| Crystal | Symmetry | System | Functional | Result | lab value |
|---|---|---|---|---|---|
| rock-salt TlI | - | - | PBE+SOC | me* 0.29 m_e | - |
| MgHg3O4 | P3m1, no. 156 | - | r²SCANh | calculated electronic band gap 0.00 eV | - |
| ScCdGe | P6_3mc, no. 186 | - | PET-OMAD-S (machine-learned potential) | bulk elastic modulus 80 GPa | - |
| K2PdF6 | Fm-3m | - | SevenNet-0+D3(BJ) (machine-learned potential) | frequency of the lowest Γ-point optical mode (negative values denote imaginary frequencies) 24.15 1/cm | - |
| Cu2O | Pn-3m, no. 224 | - | PBE | atomic volume 13.3 Å³ per atom | volume = 12.97 Å³/atom (diffraction) |
| Sc2O3 | R-3c, no. 167 | constrained to the In2O3 lattice | PBEsol | ⟨dNN⟩ 2.133 angstrom; ⟨dNN⟩ (Sc site, 6-fold coordination) 2.186 angstrom | - |
| rock-salt BaO | Fm-3m | - | SevenNet-0 (machine-learned potential) | atomic volume 22.0 Å³ per atom | - |
| CrVBi2 | P-3m1, no. 164 | (0001) in-plane biaxial strain of +1.6% | SCAN | magnetization M 1.30 μB per atom | - |